DFT results

Q: What does hybrid DFT (HSE06) give for Ta2Pd [I4/mcm] (on the lattice of Ta2Ni)?
A: The calculated energy gap is 0.00 eV.

Task: estimate the MS-PBEl result for MgSi [Pnma].
Answer: electronic density of states near the Fermi level (within about 0.4 eV) 0.259 states/eV per atom

Q: What does WC give for NbMo3 [Fm-3m]?
A: The E_form is -0.09 eV per atom.

Q: What does PET-OMat-S+D3(BJ) (machine-learned potential) give for Cd3Mn2SeTe4 [I-4m2] (remark: not the ground state)?
A: The modulus of rigidity (Hill average) is 11.82 GPa, the Young's modulus E in the Hill approximation is 32.46 GPa, the elastic tensor component C11 is 63.75 GPa, the elastic tensor component C12 is 29.82 GPa, the elastic tensor component C13 is 37.66 GPa and the elastic tensor component C33 is 46.47 GPa.

Q: What does hybrid DFT (HSE06) give for Mg3Zn3S2Te3Se [Cm] (-2% uniaxial strain along [010])?
A: The calculated lowest direct bandgap is 2.327 eV.

Task: estimate the DFT (r2SCAN) result for PdB [Cmcm].
Answer: V/N 10.4 Å3/atom

Q: What does MACE-MPA-0 (machine-learned potential) give for BaSr2La4O9 [R3]?
A: The E_form is -3.22 eV per atom.

Task: estimate the DSH result for TaS2H [R3m].
Answer: calculated lowest direct bandgap 3.165 eV

In experiments on unstrained Nb (Im-3m), the volume is 18.07 Å³/atom (diffraction).
Task: estimate the DFT (r2SCAN) result for Nb [Fddd] (-0.75% biaxial strain in the (010) plane).
Answer: V/N 18.2 Å3/atom

Task: estimate the DFT (PBEsol) result for TiSiC2 [R3m] (+2% biaxial strain in the (0001) plane, other dimensions held).
Answer: calculated lowest direct bandgap 1.091 eV

Task: estimate the DFT (r2SCAN) result for Mg4AuAg2 [R-3m].
Answer: ρ 6.176 g cm⁻³, mean nearest-neighbour distance 2.787 Å, lattice parameter a 4.624 Å, cell parameter along the c axis 22.21 Å and average distance from the Au site to its 14 nearest neighbors 3.003 Å

Task: estimate the PBE0+SOC result for Ga7Sb5As2 [R3m] (at 2 GPa).
Answer: calculated lowest direct bandgap 0.646 eV

Q: What does MACE-MPA-0 (machine-learned potential) give for In4Al3As2Sb5 [R3m]?
A: The modulus of rigidity (Hill average) is 20.06 GPa, the Young's modulus E in the Hill approximation is 52.50 GPa, the elastic tensor component C11 is 76.77 GPa, the elastic tensor component C12 is 31.13 GPa, the elastic tensor component C13 is 27.39 GPa and the elastic tensor component C33 is 86.25 GPa.

Q: What does GW (G0W0@PBE) give for Sr2CaS3 [P-3m1]?
A: The calculated lowest direct bandgap is 4.631 eV.

Task: estimate the DD-r2SCANH result for AgCuCdSiSe4 [I-4] (+2.4% uniaxial strain along [110]).
Answer: calculated energy gap 1.34 eV

Task: estimate the DFT (r2SCAN) result for HfV3Si2C2 [P3m1].
Answer: E_form -0.62 eV per atom

Q: What does optB88-vdW give for Ti6ReMoNi4 [I4/mmm] (remark: doubtful: the cell and its end members may not have kept one structure)?
A: The E_mix (ref. Ti3MoNi2 and Ti3ReNi2, both P4/mmm) is -4.769 meV/atom.

Q: What does DFT (PBEsol) give for CaO3 [Aea2] (+1.5% biaxial strain in the (001) plane, other dimensions held)?
A: The ε(0) is 10.0.

Q: What does DFT (PBEsol) give for CuAlSO [P2/m]?
A: The highest zone-center phonon frequency of the computed cell is 676.0 1/cm.

Task: estimate the DFT (PBEsol) result for CuInSSe [I212121].
Answer: frequency of the lowest Γ-point optical mode (negative values denote imaginary frequencies) 61.76 1/cm, average κ_L at 300 K 7.789 W/(m K) and Tr(κ_L)/3 at 300 K with zero isotopic mass variance 7.849 W/(m K)

Q: What does SCAN give for PtNiAgAl3 [P4mm] (remark: doubtful: it includes the strain energy of another functional's geometry)?
A: The E_form is -0.70 eV per atom.

Task: estimate the GW (G0W0@PBEsol) result for BeCN2 [I-42d] (at 12 GPa).
Answer: calculated lowest direct bandgap 6.513 eV

When unstrained CdS (hexagonal (greenockite)) is measured, the band gap is 2.42 eV (direct).
Task: estimate the evGW@r2SCAN result for rock-salt CdS [Fm-3m] (-1% biaxial strain in the (001) plane).
Answer: calculated energy gap 1.28 eV

Task: estimate the r2SCAN+rVV10 result for HfPt4Se9Te [P3m1].
Answer: frequency of the lowest Γ-point optical mode (negative values denote imaginary frequencies) 16.60 1/cm

Task: estimate the DFT (PBEsol) result for Fe5Ga [Cmmm] (+1.6% biaxial strain in the (001) plane, other dimensions held).
Answer: net spin moment 1.84 μB/atom

Q: What does r2SCAN+rVV10 give for Mo3SSe5 [P3m1]?
A: The elastic tensor component C44 is 11.64 GPa and the ν_H is 0.230.

Q: What does rev-vdW-DF2 give for La3ZnCdSn2 [Imm2]?
A: The electronic density of states near the Fermi level (within about 0.4 eV) is 0.891 states/eV per atom.

When unstrained ZrSiO4 (I41/a) is measured, the volume is 9.81 Å³/atom (diffraction).
Q: What does PET-OMAD-S+D3(BJ) (machine-learned potential) give for reidite (ZrSiO4) (+0.8% biaxial strain in the (001) plane)?
A: The V/N is 9.7 Å3/atom.

Q: What does hybrid DFT (HSE06) give for KPH2 [Imm2]?
A: The calculated energy gap is 3.04 eV.

Task: estimate the PBEsol+DMFT result for BaLaNi2Bi2 [P-3m1].
Answer: calculated energy gap 0.00 eV

Task: estimate the hybrid DFT (HSE06) result for Ca8Zn3Ag [P422].
Answer: calculated energy gap 0.00 eV

Task: estimate the PET-MAD-S 1.6 (machine-learned potential) result for Sc4Se3STe2 [C2].
Answer: E_form -1.81 eV per atom